Calculated properties

Q: What does rVV10 give for Sn2S3Te (space group P-3m1) (+1% biaxial strain in the (0001) plane, other dimensions held) (remark: without LO-TO splitting)?
A: The highest optical phonon frequency at Γ is 271 1/cm.

Task: estimate the r2SCAN meta-GGA result for monoclinic CuAg₂C₃N₃S₃ (space group Cm) (+1.2% biaxial strain in the (001) plane).
Answer: strain-induced change in total energy 0.780 meV atom⁻¹ and mean biaxial stress (tension positive) 0.498 GPa

Task: estimate the r2SCAN meta-GGA result for orthorhombic Ca₂FeO₃ (space group Immm) (remark: doubtful).
Answer: Debye temperature from elastic wave velocities 565.6 K

Q: What does HSE06 hybrid DFT give for NbPt (space group P4/mmm)?
A: The C13 is 167.3 GPa, the C33 is 458.8 GPa, the C44 is 167.9 GPa, the Hill-averaged Poisson ratio is 0.275, the longitudinal wave velocity of the polycrystalline aggregate is 5.396 km/s and the v_t (polycrystal) is 3.006 km/s.

Q: What does optB88-vdW give for Na2CdSnSe4 (space group I-4)?
A: The ΔE_f is -0.73 eV per atom.

Q: What does HSE06 hybrid DFT give for Nb2CoRh5 (space group I4/mmm)?
A: The theoretical VBM–CBM gap is 0.00 eV.

Q: What does rVV10 give for 1T-chromium disulfide?
A: The net spin moment is 0.69 Bohr magnetons per atom.

Task: estimate the PBE0 result for tetragonal GaAl₄N₂P₃ (space group I4̄m2).
Answer: atomic volume 15.7 A^3/atom

Q: What does GGA-PBEsol give for cubic LiAu₂Si (space group Fm3̄m) (remark: doubtful: two programs disagree under PBEsol)?
A: The dimensionless electron–phonon coupling λ_el-ph is 0.685.

Task: estimate the LAK result for tetragonal BaCoNiSb₂ (space group I4̄m2) (remark: doubtful: it includes the strain energy of another functional's geometry).
Answer: ΔE_f -0.38 eV per atom

Task: estimate the r2SCAN meta-GGA result for Cs2AgI (space group P4/mmm).
Answer: orientationally averaged effective hole mass (harmonic average) 0.384 mₑ

Q: What does MACE-MPA-0 (machine-learned potential) give for NiV2Te4 (space group C2/m)?
A: The lowest optical-branch frequency at the BZ center (negative for an imaginary mode) is 68.36 1/cm.

Task: estimate the r2SCAN+SOC result for GdYIr3Ga (space group R3m).
Answer: DOS near E_F (about ±0.2 eV) 0.560 states/eV per atom, maximum local spin moment 6.800 μB and largest absolute orbital contribution to an atom's magnetic moment 0.012 μB

Q: What does HSE06 hybrid DFT give for V3SnN (space group Pm-3m)?
A: The DOS near E_F (about ±0.2 eV) is 0.528 states/eV per atom.

Task: estimate the r2SCAN meta-GGA result for tetragonal Ba₂HfSe₄ (space group I4/mmm).
Answer: orientationally averaged effective hole mass (harmonic average) 0.766 mₑ

Q: What does r2SCAN meta-GGA give for tetragonal HfV₂N (space group P4/nmm) (on the lattice of HfTa2N) (remark: doubtful)?
A: The net spin moment is 0.25 Bohr magnetons per atom.

Q: What does SCAN give for orthorhombic CaCu₂O₃ (space group Pmmn)?
A: The DOS near E_F (about ±0.4 eV) is 0.276 states/eV per atom.

Q: What does DFT-LDA give for monoclinic PbCd₄Te₂Se₃ (space group Cm)?
A: The atomic volume is 30.7 A^3/atom.

Task: estimate the PET-OMat-S (machine-learned potential) result for InSiCN (space group P3m1).
Answer: lowest optical-branch frequency at the BZ center (negative for an imaginary mode) 166.8 1/cm

Q: What does r2SCAN meta-GGA give for tetragonal CaPd₂Zn₂ (space group I4/mmm)?
A: The DOS near E_F (about ±0.2 eV) is 0.330 states/eV per atom.

Task: estimate the LAK result for FeSi2 (space group P4/mmm) (+1% uniaxial strain along [001]).
Answer: atomic volume 12.5 A^3/atom
In experiments on unstrained FeSi2 (P4/mmm), the volume is 12.47 Å³/atom (diffraction).

Task: estimate the optB88-vdW result for tetragonal ordered HfZn₀.₅Cd₀.₅ (space group P4/mmm) (on the lattice of Hf2ZnIn).
Answer: DOS near E_F (about ±0.2 eV) 0.969 states/eV per atom and mean Fermi velocity ⟨v_F⟩ 3.827 10⁵ m/s

Task: estimate the r2SCAN meta-GGA result for zircon-type hafnium silicate (-1.5% biaxial strain in the (001) plane).
Answer: theoretical VBM–CBM gap 6.12 eV
Experimentally, unstrained HfSiO4 (amorphous) has a band gap of 6.0 eV.

Task: estimate the r2SCAN meta-GGA result for 6H-zinc sulphide (at 4.5 GPa).
Answer: lowest optical-branch frequency at the BZ center (negative for an imaginary mode) 41.68 1/cm, average electronic part of the relative permittivity 5.439, direction-averaged n(0) 2.332 and n_e − n_o 0.010
In the lab, ZnS (phase not stated) at ambient pressure shows a refractive index of 2.37 (bulk value). In the lab, ZnS (sphalerite, F-43m) at ambient pressure shows an electronic permittivity of 5.2. In the lab, ZnS (wurtzite, P63mc) at ambient pressure shows a size of the birefringence of 0.004 (single crystal, at 1400 nm).

Q: What does GGA-PBEsol give for rhombohedral Sc₂PbSnO₆ (space group R3) (+1% biaxial strain in the (0001) plane)?
A: The theoretical VBM–CBM gap is 2.21 eV.

Task: estimate the SCAN result for A15 V₃Pt.
Answer: DOS near E_F (about ±0.2 eV) 1.326 states/eV per atom

Q: What does GGA-PBEsol give for KNbS2 (space group P-6m2) (remark: without LO-TO splitting)?
A: The highest optical phonon frequency at Γ is 413 1/cm.

Task: estimate the HSE06+D3 result for Cd3Ga3Te2SeI3 (space group P31m) (remark: without LO-TO splitting).
Answer: highest optical phonon frequency at Γ 255 1/cm

Q: What does HSE06 hybrid DFT give for tetragonal LiCu₂AsS₄ (space group I4̄2m)?
A: The atomic volume is 19.1 A^3/atom.

Q: What does DFT-LDA give for MgBeSe2 (space group I-42d)?
A: The ΔE_f is -0.99 eV per atom.

Q: What does GGA-PBEsol give for rhombohedral CsNa₂RhCl₆ (space group R3̄) (at 6 GPa) (remark: without LO-TO splitting)?
A: The highest optical phonon frequency at Γ is 354 1/cm.

Task: estimate the rVV10 result for Bi4As2Se3 (space group P-3m1) (-2% uniaxial strain along [1-100]) (remark: without LO-TO splitting).
Answer: highest optical phonon frequency at Γ 166 1/cm